DFT results

Formula; Symmetry; System; Functional; Remark; Result; measured
monoclinic Co2PtNiSi4; Pm; -; PET-OMat-S (machine-learned potential); -; bulk modulus K 179 GPa; -
SnSe; -; free-standing 2D crystal, +2% biaxial strain in its plane; DFT (PBE); -; average electron effective mass 0.18 m_0; -
cubic WS3; Pm-3m; +3% biaxial strain in the (001) plane; HSE06 hybrid DFT; -; theoretical energy gap 0.00 eV; -
hexagonal ordered W0.5Mo0.5Te2; P-6m2; -; r2SCAN+D3(BJ)-ATM; doubtful; hole eff. mass (directional harmonic avg.) 0.532 m_0; -
tetragonal Hf5Co4Ni; P4/mmm; +1% biaxial strain in the (001) plane; DFT (PBEsol); -; total magnetic moment per atom 0.00 μ_B/atom; -
rhombohedral LiNbS3; R-3; +1.5% uniaxial strain along [1-100], other dimensions held; HSE06@PBE; -; theoretical energy gap 1.93 eV; -
Sc2SeTe2; -; free-standing 2D crystal, +1% uniaxial strain in its plane, at right angles to a shortest lattice vector; optB88-vdW; doubtful; electron affinity χ 4.41 eV; -
AgInTe2; I-42d; -; DFT (PBEsol); -; volume 33.0 Å^3/atom; volume 33.02 Å³/atom (diffraction)